GeFe2O4 in #227 was studied in PBEsol, where its V/N equals 10.4 Å3/atom. Experimentally, it has a volume of 10.63 Å³/atom (diffraction). Within PBEsol, KScZr2O6 in #38 is found to have a V/N of 14.0 Å3/atom. Within GFN1-xTB (tight binding), ordered PbSe0.5Te0.5 in #12 (R-3m order) is found to have a V/N of 27.9 Å3/atom. ZrTaC2 in #10 was studied in PBE, where its V/N equals 12.0 Å3/atom. ZrNb4N5 in #71 was studied in PBEsol, where its V/N equals 10.8 Å3/atom. Within PBEsol+U, rutile TiO2 in #136 is found to have a V/N of 10.7 Å3/atom. In the lab, TiO2 (P42/mnm) shows a volume of 10.41 Å³/atom (diffraction). LuAl3 in #194 was studied in PET-MAD-S 1.6 (machine-learned potential), where its V/N equals 18.4 Å3/atom. ordered ZnS0.75Se0.25 in #156 (-2% biaxial strain in the (0001) plane) was studied in PET-OMat-S (machine-learned potential), where its V/N equals 20.4 Å3/atom. rhombohedral Sb in #166 (+0.5% uniaxial strain along [11-20]) was studied in PBEsol, where its V/N equals 29.6 Å3/atom. Measurements on unstrained Sb (R-3m) find a volume of 30.20 Å³/atom (diffraction). TiS in P63/mmc (+1% uniaxial strain along [0001]) was studied in PET-OMAD-S (machine-learned potential), where its V/N equals 14.3 Å3/atom. When unstrained TiS (P63/mmc) is measured, the volume is 15.18 Å³/atom (diffraction). Within PET-OMat-S+D3(BJ) (machine-learned potential), InAlN2 in P3m1 is found to have a V/N of 13.0 Å3/atom. RuSnS4 in Cmmm was studied in PBE, where its V/N equals 21.2 Å3/atom. ZrSiO4 in #115 (at 5 GPa) was studied in RPBE, where its V/N equals 10.3 Å3/atom. In experiments on ZrSiO4 (I41/amd) at ambient pressure, the volume is 10.88 Å³/atom (diffraction). high quartz (SiO2) (+0.75% uniaxial strain along [1-100]) was studied in PET-OMat-S (machine-learned potential), where its V/N equals 14.1 Å3/atom. In experiments on unstrained SiO2 (P6222), the volume is 13.23 Å³/atom (diffraction). Within PBE, Cr3P in #121 (-2% biaxial strain in the (110) plane) is found to have a V/N of 11.2 Å3/atom. Within LDA, Cs2CdPbI6 in Fm-3m is found to have a V/N of 42.6 Å3/atom. ordered Sn0.5Ge0.5Te in #31 (-0.8% biaxial strain in the (010) plane) was studied in optB88-vdW, where its V/N equals 32.2 Å3/atom. Co2ZrSi2 in #139 was studied in PET-OMAD-S (machine-learned potential), where its V/N equals 13.1 Å3/atom. ZrTa2Mo3C6 in #10 (+1.6% biaxial strain in the (001) plane) was studied in PBEsol, where its V/N equals 11.0 Å3/atom. alpha-Hf was studied in PBE, where its V/N equals 22.8 Å3/atom. In the lab, Hf (P63/mmc) shows a volume of 22.35 Å³/atom (diffraction). ScInSi2O7 in #5 was studied in PBEsol, where its V/N equals 11.8 Å3/atom. Pb2ZrTiO6 in #99 was studied in PBEsol, where its V/N equals 13.5 Å3/atom. LiCuTi4S8 in #216 was studied in r2SCAN, where its V/N equals 18.1 Å3/atom. rocksalt BaSe (at 0.5 GPa) was studied in PBEsol, where its V/N equals 34.7 Å3/atom. Experiment gives BaSe (Fm-3m) at ambient pressure a volume of 35.94 Å³/atom (diffraction).